Calculated properties

AlCe3N (#221) by MACE-MPA-0 (machine-learned potential) -> mean atomic volume 23 A^3/atom
CaRbCsI4 (#107) by PBEsol -> formation energy -1.7 eV per atom
Sc2ZnIn (Fm-3m), on the lattice of Sc2ZnAl by WC -> near-Fermi-level density of states (DOS, window half-width ≈ 0.2 eV) 0.787 states/eV per atom, average Fermi velocity 2.554 10⁵ m/s
Ti2Co3NiAl6 (I4mm) by OFR2 -> mean atomic volume 13 A^3/atom
PdTiSi (#186) by AM05 -> near-Fermi-level density of states (DOS, window half-width ≈ 0.2 eV) 0.408 states/eV per atom
PbSn4S2Se3 (#44), P = 3 GPa by PBEsol -> calculated band gap 0.0 eV
hafnium dioxide (#137), uniaxially strained by -1% along [110] by PET-OMat-S (machine-learned potential) -> E_strained − E_unstrained 1.511 meV/atom, tension-positive uniaxial stress -4.277 GPa
InLaSi2 (#164) by PET-MAD-S 1.6 (machine-learned potential) -> arithmetic mean of the Voigt and Reuss shear moduli 29.71 GPa, polycrystalline Young's modulus (Hill) 77.11 GPa, elastic stiffness c11 109.9 GPa, elastic stiffness c12 43.15 GPa, elastic stiffness c13 44.76 GPa, elastic stiffness c33 89.39 GPa
PdMoW2 (#123) by PBEsol+SOC -> near-Fermi-level density of states (DOS, window half-width ≈ 0.2 eV) 0.912 states/eV per atom, average Fermi velocity 3.400 10⁵ m/s
Ba2NaO3 (Immm) by r²SCAN -> near-Fermi-level density of states (DOS, window half-width ≈ 0.2 eV) 1.595 states/eV per atom
1T-titanium(IV) sulfide, +3.38% [11-20]/[1-100] shear strain by HSE06+D3(BJ) (remark: doubtful) -> calculated band gap 0.2 eV; vs lab value: TiS2 (P-3m1): band gap = 0.3 eV (give or take 0.1, an indirect gap, at an unstated temperature, by angle-resolved photoemission, on a nearly stoichiometric sample)
WO3 (P4/nmm), +1.5% shear strain between [001] and [110] by GW (G₀W₀@PBE) -> calculated direct gap E_g,dir 1.586 eV; vs lab value: unstrained WO3 (P21/c): smallest direct gap = 3.5 eV (direct optical gap, photoelectrochemical)
InKO2 (#194), +2% biaxial strain parallel to (11-20) by r2SCAN+D4 -> calculated band gap 2.7 eV
AlCu2Ir (#216) by r²SCAN -> mean atomic volume 13 A^3/atom
ordered Rb0.5Na0.5ZnP (#164) by HSE06 -> a-axis lattice constant 4.075 Å, length of lattice vector c 9.709 Å, calculated density 3.582 g/cm^3, avg. NN distance r_NN 2.690 Å
SnGaO3 (#162) by DD-RSH-CAM -> calculated direct gap E_g,dir 3.744 eV